Simulation summary

Formula  Space group  Theory  Average volume per atom [Å^3/atom]  experiment
1T-TiTe2  -  SCAN  28  volume = 26.76 Å³/atom (diffraction)
Tl2Te  C2/c  PET-MAD (a learned potential that was trained on r²SCAN), at its own relaxed structure and not DFT's  35  volume = 32.68 Å³/atom (293 K, diffraction)
half-Heusler TiNiSb  -  r2SCAN meta-GGA  17  volume = 16.92 Å³/atom (diffraction)
chalcopyrite CdGeAs2  -  r²SCAN+D4  25  -
Pb2MnO4  P-42_1c  vdW-DF-cx  15  volume = 14.98 Å³/atom (diffraction)
luberoite (Pt5Se4)  -  BLYP  21  volume = 18.35 Å³/atom (diffraction)
KIn(TeO3)2  Pnma  LAK  17  volume = 16.01 Å³/atom (298 K, diffraction)
alpha-USi2  -  MACE-MPA-0 (a learned potential that was trained on PBE), at its own relaxed structure and not DFT's  18  volume = 18.14 Å³/atom (diffraction)
haydeeite (Cu3Mg(OH)6Cl2)  -  r²SCAN+U+rVV10  11  volume = 10.88 Å³/atom (293 K, diffraction)
high-temperature GeS2  -  r²SCAN0  28  volume = 25.78 Å³/atom (diffraction)
sylvanite (AgAuTe4)  -  r2SCAN meta-GGA  29  volume = 27.76 Å³/atom (diffraction)
Cu3Au-type ScPt3  -  MS2  15  volume = 15.50 Å³/atom (diffraction)
CsCl-type LuIr  -  r²SCAN0  19  volume = 18.50 Å³/atom (diffraction)
SbSeI  Pnma  HSE06 hybrid DFT  35  volume = 31.15 Å³/atom (diffraction)
LiEuPSe4  Ama2  revPBE+D3  24  -
CuAl2O4 spinel  -  optB88-vdW  10  volume = 9.40 Å³/atom (diffraction)